Computed values

Q: What does r²SCAN give for Cs2TlI3 in Immm?
A: The r2SCAN band gap without spin-orbit coupling is 3.75 eV.

Task: estimate the r²SCAN result for LiTaFeGe in F-43m.
Answer: r2SCAN band gap without spin-orbit coupling 1.21 eV

Q: What does r²SCAN give for C16H15Cl2NO2S in P-1?
A: The r2SCAN band gap without spin-orbit coupling is 3.91 eV.

Task: estimate the r²SCAN result for C2H3KN4O4 in P21/c.
Answer: r2SCAN band gap without spin-orbit coupling 2.39 eV

Q: What does r²SCAN give for Fr3ICl2 in P-3m1?
A: The r2SCAN band gap without spin-orbit coupling is 4.08 eV.

Q: What does r²SCAN give for C12H6N2O2S2 in P21/c?
A: The r2SCAN band gap without spin-orbit coupling is 1.12 eV.

Q: What does r²SCAN give for zero-dimensional perovskite Cs4PbBr6 in R-3c?
A: The r2SCAN band gap without spin-orbit coupling is 4.25 eV.
When Cs4PbBr6 (R-3c) is measured, the optical gap is 3.94 eV (single crystal, 295 K, optical absorption).

Q: What does r²SCAN give for Ag2HgO2 in P43212?
A: The r2SCAN band gap without spin-orbit coupling is 0.69 eV.

Q: What does r²SCAN give for C16H13ClO3 in P-1?
A: The r2SCAN band gap without spin-orbit coupling is 2.50 eV.

Task: estimate the r²SCAN result for Cs2PbI2Br2 in I4/mmm.
Answer: r2SCAN band gap without spin-orbit coupling 2.40 eV

Q: What does r²SCAN give for C11H15N3OS in P-1?
A: The r2SCAN band gap without spin-orbit coupling is 2.99 eV.

Task: estimate the r²SCAN result for Li2Ba2ThS5 in C2/m.
Answer: r2SCAN band gap without spin-orbit coupling 2.20 eV

Task: estimate the r²SCAN result for Pb(AsF6)F in P-1.
Answer: r2SCAN band gap without spin-orbit coupling 5.03 eV

Task: estimate the r²SCAN result for KCeNbO5 in C2/c.
Answer: r2SCAN band gap without spin-orbit coupling 2.32 eV

Q: What does r²SCAN give for NaPTeO5 in P-1?
A: The r2SCAN band gap without spin-orbit coupling is 4.28 eV.
Experiment gives it a band gap of 3.83 eV (powder, 298 K, UV-vis-NIR diffuse reflectance).

Task: estimate the r²SCAN result for Ge(BF4)2 in C2/m.
Answer: r2SCAN band gap without spin-orbit coupling 5.74 eV

Task: estimate the r²SCAN result for C9H14BrN in P21.
Answer: r2SCAN band gap without spin-orbit coupling 4.37 eV

Q: What does r²SCAN give for KRaSiO3(OH) in P21?
A: The r2SCAN band gap without spin-orbit coupling is 4.38 eV.

Task: estimate the r²SCAN result for C15H9N3O2 in P-1.
Answer: r2SCAN band gap without spin-orbit coupling 2.70 eV

Task: estimate the r²SCAN result for C18H10Cl4N2 in P-1.
Answer: r2SCAN band gap without spin-orbit coupling 3.03 eV

Q: What does r²SCAN give for Cu2In2Te3S in C2?
A: The r2SCAN band gap without spin-orbit coupling is 0.45 eV.

Task: estimate the r²SCAN result for Rb2TeF6 in I4/m.
Answer: r2SCAN band gap without spin-orbit coupling 4.59 eV

Task: estimate the r²SCAN result for Ba2ZnSe2F2 in P-4m2.
Answer: r2SCAN band gap without spin-orbit coupling 2.28 eV

Q: What does r²SCAN give for Hf3TiO8 in I-42m?
A: The r2SCAN band gap without spin-orbit coupling is 3.88 eV.

Q: What does r²SCAN give for ZnSb2Te in R3m?
A: The r2SCAN band gap without spin-orbit coupling is 0.11 eV.

Task: estimate the r²SCAN result for C12H13ClN2O in Pmn21.
Answer: r2SCAN band gap without spin-orbit coupling 2.95 eV

Task: estimate the r²SCAN result for CdZn2Te3 in Cc.
Answer: r2SCAN band gap without spin-orbit coupling 1.59 eV

Task: estimate the r²SCAN result for garnet-type Na3Ga3Te2O12.
Answer: r2SCAN band gap without spin-orbit coupling 2.87 eV

Q: What does r²SCAN give for C20H5F5 in P-1?
A: The r2SCAN band gap without spin-orbit coupling is 2.01 eV.

Task: estimate the r²SCAN result for C8H14N4S in P-1.
Answer: r2SCAN band gap without spin-orbit coupling 3.56 eV

Task: estimate the r²SCAN result for RbBiMgTe3 in P21/m.
Answer: r2SCAN band gap without spin-orbit coupling 1.70 eV

Q: What does r²SCAN give for C16H28N2O10PtS4 in P-1?
A: The r2SCAN band gap without spin-orbit coupling is 1.28 eV.